Calculated properties

Experimentally, CdSe (P63mc) has a volume of 28.05 Å³/atom (diffraction). According to PBE+D4, zinc-blende CdSe [F-43m, cubic] has a cell volume per atom of 28.9 A^3/atom.
Experimentally, Al0.5In0.5N (alloy, wurtzite, P63mc) has an optical gap of 2.56 eV (film, sputtered on sapphire, degenerate n-type 10^20-10^21 cm-3, Burstein-Moss shifted). At the PBEsol+D3(BJ) level, InAlN<sub>2</sub> [P3m1, trigonal] (+4.5% (0001) biaxial strain) shows a calculated band gap of 0.89 eV.
According to MACE-MPA-0 (machine-learned potential), HfPbO<sub>4</sub> [P-4m2, tetragonal] (at 5 gigapascals) has a cell volume per atom of 11.7 A^3/atom.
According to DFT (r2SCAN), SnSiO<sub>4</sub> [Cmmm, orthorhombic] (+1.5% (010) biaxial strain) has an elastic strain energy of 9.830 meV atom⁻¹ and an average in-plane stress (tensile positive) of 10.63 GPa.
According to SevenNet-l3i5 (machine-learned potential), Cu<sub>6</sub>ZnBi [Pmm2, orthorhombic] (-2% (010) biaxial strain) has an elastic strain energy of 3.667 meV atom⁻¹ and an average in-plane stress (tensile positive) of -1.963 GPa.
At the PET-OMat-S (machine-learned potential) level, Ta<sub>3</sub>Mo<sub>3</sub>C<sub>4</sub> [P3m1, trigonal] shows a C<sub>11</sub> of 444.3 GPa, a C<sub>12</sub> of 158.2 GPa, a C<sub>13</sub> of 171.3 GPa, a C<sub>33</sub> of 441.2 GPa and a C<sub>44</sub> of -46.80 GPa.
In the lab, InP (F-43m) shows a volume of 25.03 Å³/atom (diffraction). According to DFT-PBE, InP [P-6m2, hexagonal] has a cell volume per atom of 22.0 A^3/atom.
In the lab, SiO2 (amorphous) shows a band gap of 8.9 eV (approximate). At the mBJ level, beta-cristobalite SiO<sub>2</sub> [Fd-3m, cubic] shows a calculated band gap of 8.88 eV.
According to EAM (force field), L12-ordered CuAu<sub>3</sub> has a B<sub>0</sub> of 157 GPa.
At the PET-OMAD-S (machine-learned potential) level, Sn<sub>3</sub>SeTe<sub>2</sub> [P-3m1, trigonal] (-1.5% (0001) biaxial strain) shows a cell volume per atom of 29.0 A^3/atom.
At the MACE-MPA-0 (machine-learned potential) level, Li<sub>2</sub>MnCl<sub>4</sub> [Fmmm, orthorhombic] (-1.5% (001) biaxial strain) shows an elastic strain energy of 1.915 meV atom⁻¹ and an average in-plane stress (tensile positive) of -1.026 GPa.
At the MACE-MPA-0 (machine-learned potential) level, CdGaS<sub>2</sub>Cl [P2/m, monoclinic] shows a formation energy of -0.59 eV per atom.
At the MACE-MPA-0+D3(BJ) (machine-learned potential) level, Sr<sub>2</sub>ZrO<sub>4</sub> [Pbam, orthorhombic] (+0.5% (010) biaxial strain) shows a cell volume per atom of 15.1 A^3/atom.
At the PET-OMat-S (machine-learned potential) level, WMoRu<sub>6</sub> [P-6m2, hexagonal] (-1% (0001) biaxial strain) shows an elastic strain energy of 3.270 meV atom⁻¹ and an average in-plane stress (tensile positive) of -3.293 GPa.
According to DFT (LDA), CsKMgSe<sub>2</sub> [P-4m2, tetragonal] (at 3 gigapascals) has a CBM effective mass of 0.37 mₑ.
At the SCAN level, Sn<sub>2</sub>S<sub>2</sub>SeTe [P3m1, trigonal] (sheared by +3.38% between the [11-20] and [1-100] axes) shows a calculated band gap of 0.00 eV.
According to DFT-PBEsol, B2 RuAl (remark: without LO-TO splitting) has a highest-frequency Γ mode without LO–TO splitting of 323 1/cm.
Experiment gives BaTiO3 (P4mm) a band gap of 3.2 eV (undoped). At the DFT-PBEsol level, tetragonal perovskite BaTiO<sub>3</sub> (-1.2% (110) biaxial strain) shows a calculated band gap of 1.79 eV.
At the DFT-PBE level, Ni<sub>3</sub>Ag<sub>3</sub>Sn<sub>2</sub> [Pm, monoclinic] (+3.6% (001) biaxial strain) shows an a-axis lattice constant of 5.561 Å, a lattice parameter b of 4.555 Å, a c of 5.347 Å, a density of 9.059 g/cm3, a nearest-neighbor distance averaged over all atoms of 2.639 Å and a minimum distance from Ni to its nearest neighbors of 2.570 Å.
According to PBE+D3(BJ), BiSbTe<sub>3</sub> [C2/m, monoclinic] has a formation energy of -0.18 eV per atom.
According to DFT-PBE, 2H-SiGe (under uniaxial strain of -4.5% in the [11-20] direction, other dimensions fixed) has a lowest zone-center optical phonon frequency (negative if imaginary) of 67.61 1/cm.
According to DFT-PBE, SnSi3 [Fmm2] has a cell volume per atom of 25.2 A^3/atom.
At the PBE+U level, BaCrNO<sub>5</sub> [Cm, monoclinic] shows a cell volume per atom of 16.5 A^3/atom.
According to DFT-PBEsol, wurtzite BN (+1% (11-20) biaxial strain) has an elastic strain energy of 3.558 meV atom⁻¹ and an average in-plane stress (tensile positive) of 10.01 GPa.
At the MACE-MPA-0 (machine-learned potential) level, TiWGe [P-62m] (+1% biaxial strain in the (11-20) plane) shows an elastic strain energy of 2.694 meV atom⁻¹ and an average in-plane stress (tensile positive) of 2.695 GPa.
At the DFT (r2SCAN) level, InGa5Sc2N8 [P-42m] shows a formation energy of -0.82 eV per atom.
According to PET-MAD-S 1.6 (machine-learned potential), NbP [F-43m] has a cell volume per atom of 21.7 A^3/atom.
According to PET-OMat-S (machine-learned potential), TiWVC2 [R3m] has a cell volume per atom of 11.2 A^3/atom.
According to PBE+D3(BJ), HfSnS2Se2 [P3m1] (at 2 GPa) (remark: without LO-TO splitting) has a highest-frequency Γ mode without LO–TO splitting of 336 1/cm.
According to DFT-PBEsol, TiCo [P4/nmm, tetragonal] has a density of 6.831 g/cm3, a nearest-neighbor distance averaged over all atoms of 2.444 Å, an a-axis lattice constant of 3.005 Å, a c of 5.749 Å and a mean bond length between the Co site and its 9 nearest neighbours of 2.547 Å.
According to DFT-PBEsol, MoN [P63/mmc] has an average DOS within approximately ±0.2 eV of the Fermi level of 0.400 states/eV per atom.
At the DFT-PBE level, TiNbGe<sub>2</sub>Si<sub>2</sub> [C2, monoclinic] (sheared by +0.75% between the [100] and [010] axes) shows an average DOS within approximately ±0.2 eV of the Fermi level of 0.295 states/eV per atom, an elastic strain energy of 0.266 meV atom⁻¹ and a shear stress of 0.752 GPa.